Computed values

* MgHgSe2 (Pm): PET-OMAD-S (machine-learned potential) energy relative to the Cm order 0.835 meV/atom
* CdIn2SiO6 (R3), R3 order with 62% unlike pairs: SevenNet-0 (machine-learned potential) formation energy -1.7 eV/atom
* CaRhCoP2 (I-4m2), +1.5% biaxial strain in the (100) plane: DFT (PBEsol) lattice constant c 9.692 Å, density 5.931 g/cm³, mean distance to the nearest neighbour 2.435 Å, shortest distance from Ca to its first shell of neighbours 3.000 Å, longest distance from Ca to its first shell of neighbours 3.130 Å, strain normal to the (100) plane -0.930 %
* TaNb2Si2 (P4/mbm): DFT (PBEsol) formation energy -0.7 eV/atom
* ScCr8CoSi2 (I4_1/amd): DFT (PBE) volume 13 Å³/atom
* VMnFeMg (F-43m): DFT (PBEsol) (remark: doubtful) density 6.191 g/cm³, mean distance to the nearest neighbour 2.531 Å, lattice constant a 5.844 Å, mean distance from the Mg site to its 8 nearest neighbours 2.531 Å
* BeTiIrAl (F-43m): DFT (PBEsol) hole mass (harmonic mean over directions) 0.620 m_e, shear modulus (Hill average) 75.01 GPa, Young's modulus (Hill average) 198.9 GPa, elastic constant C11 229.8 GPa, elastic constant C12 170.5 GPa
* Zn3HgSe2Te2 (Amm2): AM05 (remark: doubtful: it includes the strain energy of another functional's geometry) formation energy -0.3 eV/atom
* USb2 (P4/nmm): MACE-MPA-0 (machine-learned potential) (remark: not the ground state) elastic constant C44 18.95 GPa, Poisson's ratio (Hill average) 0.321, longitudinal speed of sound in a polycrystal 3.444 km/s, transverse speed of sound in a polycrystal 1.768 km/s, elastic Debye temperature 196.9 K
* Ge6Se5Te (C2/m), +0.5% uniaxial strain along [010]: r2SCAN meta-GGA longest distance from Ge to its first shell of neighbours 3.168 Å, mean transverse strain -0.171 %
* BiN2F5 (Immm), +1.5% biaxial strain in the (100) plane: PBEsol0 calculated band gap 5.2 eV
* Ti2Fe2Ir2SnAl (P-4m2), -2% uniaxial strain along [110]: SCAN+rVV10 density of states within about 0.2 eV of the Fermi level 0.237 states/eV per atom, spin polarisation near the Fermi level 93.97 %, largest spin moment on one atom 0.895 μB
* PbGe3S2Te2 (R-3m): DFT (PBEsol) (remark: doubtful: the gap is so narrow that the bands may be inverted) hole mass (harmonic mean over directions) 0.058 m_e
* HgIn7 (Fm-3m): r2SCAN meta-GGA volume 26 Å³/atom
* Sn2Te (P6_3/mmc): AM05 (remark: doubtful) density of states within about 0.2 eV of the Fermi level 0.552 states/eV per atom
* La2CuO4 (Cmce), -1% biaxial strain in the (001) plane: r2SCAN meta-GGA volume 14 Å³/atom; vs experiment: unstrained La2CuO4 (Cmce): volume = 13.58 Å³/atom (diffraction)